DFT results

compound	symmetry	case	theory	remark	bulk modulus [GPa]	lab value
tetragonal Cr₄PtPd₂Ni₃	P4mm	-	MACE-MPA-0 (machine-learned potential)	not the ground state	159	-
Sn2Zn3Te2O3	P1	-	GGA-PBEsol	-	48	-
monoclinic ordered CdSiSb₁.₅P₀.₅	C2	-	PET-MAD-S 1.6 (machine-learned potential)	-	54	-
hexagonal RbBeP	P6₃/mmc	-	PBEsol+D3	-	46	-
tetragonal ordered Zn₀.₅Cd₀.₅SiAs₂	I-4	-	MACE-MPA-0 (machine-learned potential)	-	68	-
cubic Cr₃Sn	Pm-3n	-	r²SCAN	-	215	-
Sc4AgNi2Zn	R-3m	-	SevenNet-0 (machine-learned potential)	-	79	-
hexagonal PuIn₂	P6/mmm	-	GGA-PBEsol	not the ground state	59	-
tetragonal Cs₃OsS₄	I4/mmm	-	MACE-MPA-0 (machine-learned potential)	doubtful: it relaxed to a cell whose proportions differ from the given one's by over 8%	20	-
Al2ZrO5	Cmcm	-	HSE	-	170	-
tetragonal Pt₄AuNi₅	P4/mmm	-	GGA-PBEsol	-	238	-
CsScTe2	P63/mmc	-	r²SCAN	-	32	-
theta-Al₂Cu	-	-	r²SCAN	-	114	bulk modulus = 117 GPa (powder, equation of state fit)
cubic CoAu₃	Pm-3m	fixed CoPt₃ cell	GGA-PBEsol	-	296	-
trigonal RbTlHg₂Sb₂	P-3m1	fixed CsTlHg₂Sb₂ cell	MACE-MPA-0+D3(BJ) (machine-learned potential)	-	22	-
triclinic ordered AuAl₀.₅Ga₀.₅S₀.₅Se₁.₅	P1	fixed Ag₂AlGaSSe₃ cell	r²SCAN	-	38	-
Nb2RuTi3	P63/mmc	-	r²SCAN	-	169	-
tetragonal Ag₆ZnGa	P4/mmm	-	PET-MAD-S 1.6 (machine-learned potential)	-	80	-
trigonal Lu₆O₆SeS₂	P-31m	-	r²SCAN	-	133	-
cubic Nb₃Ag	Pm-3n	-	optB88-vdW	-	169	-
rhombohedral CaLa₂SiO₆	R-3	-	MACE-MPA-0 (machine-learned potential)	-	140	-
triclinic Zn₃SnHg₂S₆	P1	-	HSE	-	59	-
trigonal Al₃NP₂	P3m1	fixed Ga₃NP₂ cell	r²SCAN	-	99	-
Pd2CuPb	Pmmn	-	PET-OMat-S (machine-learned potential)	-	108	-
hexagonal Cs₂Zn₂BiP	P-6m2	-	SevenNet-0 (machine-learned potential)	-	21	-
La4PTe2Se	P2/m	on the lattice of La4PTe2S	MACE-MPA-0 (machine-learned potential)	-	65	-
monoclinic Hf₃Nb₄N₇	C2/m	-	r²SCAN	-	279	-
tetragonal KGaGeO₄	I-4	-	r²SCAN	-	48	-
rhombohedral Sc₄Co₂NiZn	R-3m	-	MACE-MPA-0 (machine-learned potential)	-	105	-
cubic Pt₇In	Fm-3m	-	GGA-PBEsol	-	258	-
rhombohedral Bi₂AsTe	R-3m	-	PET-OMat-S (machine-learned potential)	-	54	-
monoclinic CsHSb₂MoO₉	P2₁/c	-	r²SCAN	-	35	-